{"formula": "Ta6Cr3Fe3C2", "sg": "Imm2, orthorhombic", "xc": "PBE", "atomic volume [Å³/atom]": 13.3}
{"formula": "PdPtNi2", "sg": "Cmmm", "xc": "PBEsol", "net spin moment [μB per atom]": 0.51}
{"formula": "Ti", "sg": "Fm-3m", "experimental value": "Ti (P63/mmc): Young's modulus 116 GPa (ultrasonic pulse-echo); Ti (hexagonal, P63/mmc): shear modulus 44 GPa", "xc": "PBE", "density of electronic states g(E) within roughly 0.2 eV on either side of the Fermi level [states/eV per atom]": 1.724, "mean magnitude of the group velocity on the Fermi surface [10⁵ m/s]": 3.372, "VRH shear modulus G [GPa]": 36.69, "aggregate Young's modulus Y (VRH) [GPa]": 98.84, "C11 [GPa]": 132.5, "C12 [GPa]": 95.38}
{"formula": "PdNi3Ge4", "sg": "Pm", "case": "at 3 GPa", "xc": "PBE", "a-axis length [Å]": 5.474, "b [Å]": 3.494, "cell length c [Å]": 5.927, "mass density [g/cc]": 8.394, "average nearest-neighbour interatomic distance [Å]": 2.383, "shortest Ni nearest-neighbour distance [Å]": 2.319}
{"formula": "TiCrCo4", "sg": "F-43m, cubic", "xc": "MACE-MPA-0 (machine-learned potential)", "bulk modulus [GPa]": 182}
{"formula": "AgTi3Se6", "sg": "P-3m1, trigonal", "xc": "PBE+D3(BJ)", "mass density [g/cc]": 5.993, "average nearest-neighbour interatomic distance [Å]": 2.575, "a-axis length [Å]": 3.525, "cell length c [Å]": 18.68, "average of the 6 shortest interatomic distances from the Ag site [Å]": 2.805}
{"formula": "ordered PtNiSi0.5Ge1.5", "sg": "Pm, monoclinic", "xc": "LDA", "heat of formation [eV/atom]": -0.44}
{"formula": "KCdVF7", "sg": "Cmcm, orthorhombic", "xc": "PBE+U", "heat of formation [eV/atom]": -2.90}